Simulation summary

Calculations on In2S3 (R-3c) with DD-RSH-CAM yield a computed width of the largest electronic gap close to E_F of 1.383 eV and a computed energy of the lowest unoccupied state relative to the highest occupied state of 1.383 eV. Experiment gives In2S3 (I41/amd) a band gap of 2.12 eV (powder, optical characterisation).
With HSE12, we obtain for Ga2AlN3 (Pm, #6) a computed width of the largest electronic gap close to E_F of 4.111 eV and a computed energy of the lowest unoccupied state relative to the highest occupied state of 4.111 eV. Experimentally, Ga2AlN3 (alloy, P63mc) has a band gap of 4.09 eV (film, photoluminescence peak).
With LDA, we obtain for the Al_In^× defect in InGa2Al3P6 (P3m1, #156) (48-atom cell) a computed width of the largest electronic gap close to E_F of 1.238 eV and a computed energy of the lowest unoccupied state relative to the highest occupied state of 1.238 eV.
With r2SCAN+D3(BJ)-ATM, we obtain for the As_S defect (site 4 of 4) in ordered Cd0.8Hg0.2S0.8Se0.2 (P1, #1) (1 in 16) a computed width of the largest electronic gap close to E_F of 0.789 eV and a computed energy of the lowest unoccupied state relative to the highest occupied state of 0.000 eV.
With HSE06, we obtain for the V_Zn^× defect in ordered Mg0.25Cd0.5Zn0.25Se (Pm, #6) (32-atom cell) (remark: doubtful: the k-mesh, or the interpolation on it, may be too coarse) a computed width of the largest electronic gap close to E_F of 2.121 eV.
With DD-RSH-CAM, we obtain for NbMo2ReTe8 (Pmm2, #25) a computed width of the largest electronic gap close to E_F of 0.942 eV and a computed energy of the lowest unoccupied state relative to the highest occupied state of 0.942 eV.
With optB86b-vdW, we obtain for the V_Ca^× defect in CaSc2SiN4 (Cmcm, #63) (48-atom cell) a computed width of the largest electronic gap close to E_F of 1.274 eV and a computed energy of the lowest unoccupied state relative to the highest occupied state of 0.000 eV.
Calculations on the Mn_Cd defect in cadmium cyanamide (R-3m, #166) (12.5% Mn) with DSH yield a computed width of the largest electronic gap close to E_F of 4.267 eV, a computed energy of the lowest unoccupied state relative to the highest occupied state of 4.267 eV, a net spin magnetic moment per cell of 5 μ_B and a maximum local spin moment of 4.593 μ_B.
With HSE06, we obtain for the Se_Te defect in Fr2CdTe2 (Ibam, #72) (1 in 12) a computed width of the largest electronic gap close to E_F of 2.354 eV and a computed energy of the lowest unoccupied state relative to the highest occupied state of 2.354 eV.
Calculations on the Cl_S defect (next to 2 Al) in AcAlS3 (C2/m, #12) (1 in 18) with r2SCAN+rVV10 yield a computed width of the largest electronic gap close to E_F of 2.223 eV and a computed energy of the lowest unoccupied state relative to the highest occupied state of 0.000 eV.
With HSE06, we obtain for the Mg_Si defect in β-molybdenum disilicide (1 in 18) a computed width of the largest electronic gap close to E_F of 0.223 eV.
Calculations on Li substituting for Be in Sr3BeN2O (P4/mmm) (1 in 4) with r2SCAN+rVV10 (remark: doubtful: the moment doesn't fit the electron count, so bands are partly filled on this k-mesh) yield a computed width of the largest electronic gap close to E_F of 1.269 eV and a computed energy of the lowest unoccupied state relative to the highest occupied state of 0.000 eV.
Calculations on the Te_Se defect in Cd3Zn3S4Se2 (P-4m2, #115) (1 in 4) with r2SCAN+D3(BJ)-ATM yield a computed width of the largest electronic gap close to E_F of 1.395 eV and a computed energy of the lowest unoccupied state relative to the highest occupied state of 1.395 eV.
With LDA, we obtain for ZnGaAlSe3Te (P1, #1) a computed width of the largest electronic gap close to E_F of 1.468 eV and a computed energy of the lowest unoccupied state relative to the highest occupied state of 1.468 eV.
Calculations on FeSO4F (C2/c) with r2SCAN (remark: not the ground state) yield a computed width of the largest electronic gap close to E_F of 1.500 eV and a computed energy of the lowest unoccupied state relative to the highest occupied state of 1.500 eV.
Calculations on In2GaAl3Sb6 (P3m1, #156) with HSE06 yield a computed width of the largest electronic gap close to E_F of 0.688 eV and a computed energy of the lowest unoccupied state relative to the highest occupied state of 0.688 eV.
With BLYP, we obtain for Cl substituting for S in RhSbS (P213) (12.5% Cl) a computed width of the largest electronic gap close to E_F of 0.529 eV and a computed energy of the lowest unoccupied state relative to the highest occupied state of 0.000 eV.
Calculations on Ba substituting for Ta in ferroelectric LiTaO3 (R3c) (1 in 8) with HSE06 (remark: doubtful) yield a computed width of the largest electronic gap close to E_F of 2.434 eV. Experiment gives undoped LiTaO3 (R3c) a band gap of 4.7 eV.
With r2SCAN-L, we obtain for Si substituting for P (site 2 of 2) in GaAl6P4As3 (Imm2) (1 in 8) (remark: doubtful: the run may have ended in a false, metastable or unconverged electronic or spin state) a computed width of the largest electronic gap close to E_F of 1.178 eV.
With r2SCAN, we obtain for a neutral H vacancy in NaLiSiH6 (P312) (72-atom cell) a computed width of the largest electronic gap close to E_F of 2.139 eV and a computed energy of the lowest unoccupied state relative to the highest occupied state of 0.547 eV.
With HSE12, we obtain for a neutral Se-on-Te antisite in a sheet of CuBiSeTe (32-atom cell) a computed width of the largest electronic gap close to E_F of 0.987 eV and a computed energy of the lowest unoccupied state relative to the highest occupied state of 0.987 eV.
Calculations on the Zn_Ag defect (3-fold site) in AgTeO3 (P21/m, #11) (25% Zn) with HSE06 yield a computed width of the largest electronic gap close to E_F of 1.987 eV and a computed energy of the lowest unoccupied state relative to the highest occupied state of 0.000 eV.
Calculations on Be2La2O5 (C2/c, #15) with HSE06 yield a computed width of the largest electronic gap close to E_F of 5.667 eV and a computed energy of the lowest unoccupied state relative to the highest occupied state of 5.667 eV.
With HSEsol, we obtain for a Ga-for-Tc substitution in TcSrO3 (C2/m) (1 in 6) (remark: doubtful: the cell isn't fully relaxed) a computed width of the largest electronic gap close to E_F of 1.235 eV and a computed energy of the lowest unoccupied state relative to the highest occupied state of 1.235 eV.
With r2SCAN+D3(BJ), we obtain for ZnAl2GeN4 (I-42m, #121) a computed width of the largest electronic gap close to E_F of 3.441 eV and a computed energy of the lowest unoccupied state relative to the highest occupied state of 3.441 eV.
Calculations on a neutral Li vacancy in LiSb3O8 (P21/c) (48-atom cell) with r2SCAN yield a computed width of the largest electronic gap close to E_F of 2.004 eV and a computed energy of the lowest unoccupied state relative to the highest occupied state of 0.000 eV.
With DD-RSH-CAM, we obtain for strontium orthostannate (P42/ncm, #138) a computed width of the largest electronic gap close to E_F of 6.198 eV and a computed energy of the lowest unoccupied state relative to the highest occupied state of 6.198 eV. When Sr2SnO4 (Cmce) is measured, the optical gap is 4.6 eV (roughly, at an unstated temperature, by optical absorption).
Calculations on SnGeO4 (Pmmm) with r2SCAN+D3(BJ) yield a computed width of the largest electronic gap close to E_F of 1.640 eV and a computed energy of the lowest unoccupied state relative to the highest occupied state of 1.640 eV.
With r2SCAN+D3(BJ), we obtain for Bi3SbSeTe5 (R3m, #160) a computed width of the largest electronic gap close to E_F of 0.606 eV and a computed energy of the lowest unoccupied state relative to the highest occupied state of 0.606 eV.
With HSE06, we obtain for Ge7SSe5Te (Cm, #8) a computed width of the largest electronic gap close to E_F of 0.444 eV and a computed energy of the lowest unoccupied state relative to the highest occupied state of 0.444 eV.
With PBEsol, we obtain for the S_O defect (site 1 of 3) in YCrO4F (C2/m, #12) (1 in 16) a computed width of the largest electronic gap close to E_F of 1.521 eV and a computed energy of the lowest unoccupied state relative to the highest occupied state of 1.521 eV.
With HSE06, we obtain for the V_In^× defect (site 2 of 5) in ordered In0.625Al0.375As (Cm, #8) (32-atom cell) (remark: doubtful: the moment doesn't fit the electron count, so bands are partly filled on this k-mesh) a computed width of the largest electronic gap close to E_F of 0.467 eV, a computed energy of the lowest unoccupied state relative to the highest occupied state of 0.000 eV, a net spin magnetic moment per cell of 1.5 μ_B and a maximum local spin moment of 0.313 μ_B.